Task: estimate the r²SCAN result for chalcopyrite AgFeSe2.
Answer: mean atomic volume 24.0 A^3/atom

Q: What does G0W0 from r2SCAN with spin-orbit coupling give for triclinic CuWO4 (using the r²SCAN-relaxed structure)?
A: The calculated bandgap is 2.55 eV.
Measurements on it find a band gap of 2.3 eV (triclinic, wolframite-related, 300 K, optical absorption).

Q: What does vdW-DF3-opt2 give for spinel CdSc2S4?
A: The E_form is -1.66 eV atom⁻¹.

Task: estimate the RPBE result for Al2Mo3O12 (space group P21/c, No. 14).
Answer: mean atomic volume 16.3 A^3/atom

Task: estimate the rev-vdW-DF2 result for calcite CaCO3.
Answer: mean atomic volume 12.3 A^3/atom
In experiments on it, the volume is 12.27 Å³/atom (diffraction).

Task: estimate the r2SCAN+D4 result for MgCu2-type TmPt2.
Answer: E_form -1.19 eV atom⁻¹

Q: What does AM05 give for T′-Nd2CuO4 (space group I4/mmm)?
A: The mean atomic volume is 13.4 A^3/atom.
Experiment gives it a volume of 13.53 Å³/atom (diffraction).

Q: What does r2SCAN+D4 give for Heusler Co2FeGa?
A: The length of lattice vector a is 5.654 Å.
When it is measured, a = 5.751 Å (powder X-ray diffraction).

Task: estimate the MS2 result for Yb (space group Fm-3m, No. 225).
Answer: mean atomic volume 32.3 A^3/atom
Experiment gives Yb (P63/mmc) a volume of 41.63 Å³/atom (diffraction).

Q: What does SCAN give for BaTiSi3O9 (space group P-6c2, No. 188)?
A: The length of lattice vector a is 6.635 Å and the length of lattice vector c is 9.778 Å.
Measurements on it find a = 6.64, c = 9.754 Å (benitoite, low-pressure hexagonal, single crystal, 294 K, single-crystal X-ray diffraction).

Q: What does optB88-vdW give for zinc-blende BeSe (space group F-43m)?
A: The mean atomic volume is 17.4 A^3/atom.

Q: What does SCAN give for LuAg2 (space group I4/mmm, No. 139)?
A: The mean atomic volume is 19.6 A^3/atom.